First-principles data

MACE-MPA-0 (machine-learned potential) predicts that HgZn3S2Se2 (Cm) (+0.75% uniaxial strain along [100]) has an atomic volume of 24 Å³/atom.
WC gives TaFeBa2O6 (P4/mmm, no. 123) (remark: not the ground state; doubtful: it includes the strain energy of another functional's geometry) a formation enthalpy of -2.6 eV/atom.
DFT-PBEsol gives Ba2LaSbO6 (C2/m) a cell length a of 10.52 angstrom, a lattice parameter b of 6.072 angstrom, a lattice constant c of 6.137 angstrom, a density ρ of 6.548 g/cm3, an average distance from each atom to its closest neighbor of 2.189 angstrom and a lattice parameter β (conventional cell) of 125.2 deg.
HSE06+D3(BJ) gives a 2D sheet of CuLiBr2 (uniaxial strain εyy = -0.5%, y in-plane and ⊥ shortest lattice vector) a calculated minimum direct band gap of 4.058 eV.
MACE-MPA-0 (machine-learned potential) gives ZnCdSSe (Pmm2, no. 25) an atomic volume of 25 Å³/atom.
GFN1-xTB (tight binding) gives Al4P3As (I-42m, no. 121) ((001) biaxial strain, ε = -0.5%) an atomic volume of 21 Å³/atom.
DFT-PBE predicts that RuTiSr2O6 (P4/mmm, no. 123) (remark: doubtful: it includes the strain energy of another functional's geometry) has a formation enthalpy of -2.4 eV/atom.
DFT (r2SCAN) gives Nb5Ge3 (I4/mcm, no. 140) ((001) biaxial strain, ε = +2%) an atomic volume of 17 Å³/atom.
optB88-vdW predicts that TaMoW2S8 (P3m1, no. 156) (remark: doubtful: it includes the strain energy of another functional's geometry) has a formation enthalpy of -1.0 eV/atom.
DFT-PBEsol gives La5Si3 (I4/mcm) (+2.4% shear strain between [100] and [001]) a mean density of states in a window of roughly ±0.4 eV centred on EF of 0.951 states/eV per atom, an energy difference ΔE with respect to the unstrained lattice of 1.459 meV per atom and a shear stress of 0.746 GPa.
SevenNet-0 (machine-learned potential) predicts that Nb2TaNa3O9 (Cm, no. 8) (remark: doubtful; without LO-TO splitting) has a highest optical phonon frequency at Γ of 884 1/cm.
PBE+D3 predicts that MgZnSe2 (Cmmm) has a conduction-band effective mass of 0.15 m₀.
RPBE gives Al2AgTi (Fm-3m, no. 225) a net magnetization of 0.2 μB per atom.
rVV10 gives SnSrBr4 (P4/nmm, no. 129) (under 3 GPa) an atomic volume of 29 Å³/atom.
DFT-PBEsol predicts that Ti4Si3Ge (P2/m) (at 10 GPa) has a calculated Eg of 0.0 eV.
rev-vdW-DF2 gives AlBNAs (P3m1, no. 156) (remark: doubtful) a mean density of states in a window of roughly ±0.2 eV centred on EF of 0.172 states/eV per atom.
DFT-PBEsol predicts that Au2O3 (Fdd2, no. 43) (under 2 GPa) has a maximum first-shell bond length around oxygen of 2.055 angstrom and a relative volume change of -2.119 %.
CHGNet 0.3.0+D3(BJ) (machine-learned potential) gives Sc3YIn2N6 (C2/m) an atomic volume of 12 Å³/atom.
PBE+D3(BJ) predicts that TaTe2 (P63/mmc, no. 194) has an atomic volume of 25 Å³/atom. Experimentally, TaTe2 (C2/m) has a volume of 26.32 Å³/atom (diffraction).
RPBE gives NbTaLi2O6 (R-3, no. 148) (ε_[11-20] = -3%, uniaxial) a calculated minimum direct band gap of 2.923 eV.
TPSS gives ZnMgO2 (Cm, no. 8) (Cm ordering, 56% unlike pairs) (remark: doubtful: it includes the strain energy of another functional's geometry) a formation enthalpy of -2.1 eV/atom.
DFT (r2SCAN) predicts that CoBiLi2O4 (Cm, no. 8) has a net magnetization of 0.0 μB per atom.
SevenNet-l3i5+D3(BJ) (machine-learned potential) gives SnSi4C5 (R3m, no. 160) a bulk modulus of 217 GPa.
PET-OMat-S (machine-learned potential) gives GaInPAs (P3m1, no. 156) (ε_[0001] = -1%, uniaxial) a lowest ω_opt(Γ) (< 0 if imaginary) of 48.80 1/cm.